Formula, Space group, System, Functional, Result, experiment
tetragonal AlPrO₂S, P4/mmm, -, PET-OMat-S (machine-learned potential), elastic constant C44 59.62 GPa; Poisson's ratio (Hill average) 0.271, -
trigonal HfSi₃C₄, P3m1, -, SevenNet-0 (machine-learned potential), elastic constant C44 35.52 GPa, -
trigonal Al₃P₂As, P3m1, cell parameters taken from Ga₃P₂As, MACE-MPA-0 (machine-learned potential), elastic constant C44 36.68 GPa, -
cubic FeHfSr₂O₆, Fm-3m, -, GGA-PBEsol, elastic constant C44 92.47 GPa; largest spin moment on one atom 1.655 μB; Poisson's ratio (Hill average) 0.258; longitudinal speed of sound in a polycrystal 6.863 km/s; transverse speed of sound in a polycrystal 3.918 km/s; elastic Debye temperature 567.6 K, -
trigonal Al₅Cu, P-3m1, -, PET-MAD-S 1.6 (machine-learned potential), elastic constant C44 15.52 GPa; Poisson's ratio (Hill average) 0.370; longitudinal speed of sound in a polycrystal 5.894 km/s; transverse speed of sound in a polycrystal 2.681 km/s; elastic Debye temperature 363.4 K, -
hexagonal La2O3, P-3m1, -, PET-OMat-S (machine-learned potential), elastic constant C44 54.99 GPa, -
trigonal NiRh₂Ru, P3m1, -, MACE-MPA-0 (machine-learned potential), elastic constant C44 99.51 GPa; Poisson's ratio (Hill average) 0.300; longitudinal speed of sound in a polycrystal 6.074 km/s; transverse speed of sound in a polycrystal 3.249 km/s; elastic Debye temperature 455.8 K, -
hexagonal Fe₄MnTa, P-6m2, -, SevenNet-l3i5 (machine-learned potential), elastic constant C44 67.28 GPa, -
trigonal Sn₄TiS₈Se₂, P3m1, -, PET-MAD-S 1.6+D3(BJ) (machine-learned potential), elastic constant C44 10.09 GPa, -
rhombohedral ordered Cd₀.₅Zn₀.₅SnO₃, R3, -, MACE-MPA-0+D3(BJ) (machine-learned potential), elastic constant C44 25.43 GPa; Poisson's ratio (Hill average) 0.363; longitudinal speed of sound in a polycrystal 5.405 km/s; transverse speed of sound in a polycrystal 2.507 km/s; elastic Debye temperature 363.5 K, -
LuGaO3, P63cm, -, GGA-PBEsol, elastic constant C44 107.0 GPa; Poisson's ratio (Hill average) 0.300; longitudinal speed of sound in a polycrystal 5.890 km/s; transverse speed of sound in a polycrystal 3.148 km/s; elastic Debye temperature 460.3 K, -
trigonal TiHf₂Se₆, P-3m1, -, PBE+D3(BJ), elastic constant C44 16.39 GPa, -
rhombohedral ordered Ta₁.₅Nb₁.₅Pb, R32, -, PET-OMAD-S (machine-learned potential), elastic constant C44 60.83 GPa, -
hexagonal NbScN₂Br₂, P-6m2, -, MACE-MPA-0 (machine-learned potential), elastic constant C44 4.21 GPa, -
rhombohedral Al₅Co, R-3c, -, MACE-MPA-0 (machine-learned potential), elastic constant C44 28.83 GPa, -
Te2MoO9, P4/mmm, -, PET-OMat-S (machine-learned potential), elastic constant C44 76.09 GPa, -
tetragonal In₆P₃As₂Sb, P-4m2, -, PET-OMAD-S (machine-learned potential), elastic constant C44 33.85 GPa, -
trigonal Al₃In₃As₂Sb₄, P3m1, -, PET-MAD-S 1.6 (machine-learned potential), elastic constant C44 21.73 GPa; Poisson's ratio (Hill average) 0.290; Vickers hardness (empirical estimate) 3.708 GPa; longitudinal speed of sound in a polycrystal 4.113 km/s; transverse speed of sound in a polycrystal 2.237 km/s; elastic Debye temperature 239.2 K, -
rhombohedral SbBPAs, R3m, -, PET-MAD-S 1.6 (machine-learned potential), elastic constant C44 7.13 GPa; Poisson's ratio (Hill average) 0.306, -
tetragonal In₂NAs, P-4m2, cell parameters taken from In₂NP, PET-OMAD-S (machine-learned potential), elastic constant C44 26.27 GPa; Poisson's ratio (Hill average) 0.374; longitudinal speed of sound in a polycrystal 4.697 km/s; transverse speed of sound in a polycrystal 2.108 km/s; elastic Debye temperature 260.6 K, -
fcc rhodium, -, -, GGA-PBEsol, elastic constant C44 211.9 GPa; Poisson's ratio (Hill average) 0.255; longitudinal speed of sound in a polycrystal 6.462 km/s; transverse speed of sound in a polycrystal 3.706 km/s; elastic Debye temperature 515.4 K, "C44 184 GPa (fcc, 300 K), Poisson's ratio 0.26 (polycrystal, 295 K), longitudinal speed of sound 6194 m/s, or 6.194 km/s (fcc), transverse speed of sound 3.64 km/s (polycrystal), Debye temperature 480 K (0 K)"
rhombohedral ordered Ga₀.₂₅Al₀.₇₅As₀.₇₅P₀.₂₅, R3m, -, PET-MAD-S 1.6+D3(BJ) (machine-learned potential), elastic constant C44 36.73 GPa; Poisson's ratio (Hill average) 0.258; Vickers hardness (empirical estimate) 6.315 GPa; longitudinal speed of sound in a polycrystal 5.775 km/s; transverse speed of sound in a polycrystal 3.298 km/s; elastic Debye temperature 389.8 K, -
cubic PdIr₃, Pm-3m, -, r²SCAN, elastic constant C44 177.3 GPa; Poisson's ratio (Hill average) 0.300; longitudinal speed of sound in a polycrystal 5.152 km/s; transverse speed of sound in a polycrystal 2.752 km/s; elastic Debye temperature 376.7 K, -
Al2AsSb, P-4m2, on the lattice of Ga2AsSb, PET-OMat-S (machine-learned potential), elastic constant C44 41.80 GPa; Poisson's ratio (Hill average) 0.256; longitudinal speed of sound in a polycrystal 5.069 km/s; transverse speed of sound in a polycrystal 2.904 km/s; elastic Debye temperature 320.8 K, -